1. In6GaSb7 (R3m): r2SCAN meta-GGA mean atomic volume 34.3 Å³ per atom
2. ordered AlP₀.₆As₀.₄ (R3m): PET-OMat-S (machine-learned potential) stiffness matrix element C44 38.43 GPa, polycrystalline Poisson's ratio ν (Hill average) 0.258, Vickers hardness (empirical model) 6.584 GPa, polycrystalline longitudinal sound velocity 6.828 km/s, polycrystalline transverse sound velocity 3.902 km/s, Debye temperature from elastic wave velocities 461.4 K
3. YAuIn₅ intermetallic (P4/mmm): DFT (PBEsol) B0 67 GPa
4. body-centered cubic Mo: WC D(E) averaged from about 0.2 eV below to about 0.2 eV above EF 0.635 states/eV per atom, average Fermi velocity 7.785 10⁵ m/s, free-carrier plasma energy averaged over all directions 8.622 eV, directionally averaged resistivity–mean free path product 6.041 10⁻¹⁶ Ω m² [measured: plasma energy = 5.78 eV (from infrared Drude fit, optical); Mo (Im-3m): product of resistivity and mean free path = 7.7 10⁻¹⁶ Ω m² (film, 295 K, by Fuchs' model, Fuchs-Sondheimer fit of resistivity against thickness)]
5. Ti3NiCu8 (P-3m1): HSE06 hybrid DFT mean atomic volume 13.0 Å³ per atom
6. rock salt ZnO (Fm3̄m), (110) biaxial strain, ε∥ = +1.5%, ε⊥ = 0: PET-OMAD-S (machine-learned potential) E_strained − E_unstrained 5.131 meV/atom, average in-plane stress (tensile positive) 5.506 GPa
7. wurtzite GaN (P6₃mc), under +4.5% shear between [112̄0] and [11̄00]: r2SCAN meta-GGA average nearest-neighbor distance 1.938 Å, shortest bond length from Ga to its first coordination sphere 1.938 Å, first-shell Ga bond distance (max.) 1.955 Å
8. Sc₂O₂S (P3̄m1): AM05 mean atomic volume 13.3 Å³ per atom [measured: Sc2O2S (P63/mmc): volume = 13.43 Å³/atom (diffraction)]
9. Cu3Au-type Ni₃Pt, -2% (110) biaxial strain: HSE06 hybrid DFT (remark: doubtful: the cells may be in different spin or electronic states, so their differences needn't come from the stated change) mean atomic volume 12.2 Å³ per atom
10. ordered Ge₀.₅Si₀.₅O₂ (I4̄), in the SnSiO₄ lattice: rSCAN calculated lowest direct band-gap energy E_dir 4.977 eV
11. Rb₂H₂S (C2/c): r2SCAN meta-GGA formation energy from the elements -0.75 eV atom⁻¹
12. YInSe₃ (yttrium indium selenide) (R3c): HSE06 hybrid DFT calculated bandgap energy 1.73 eV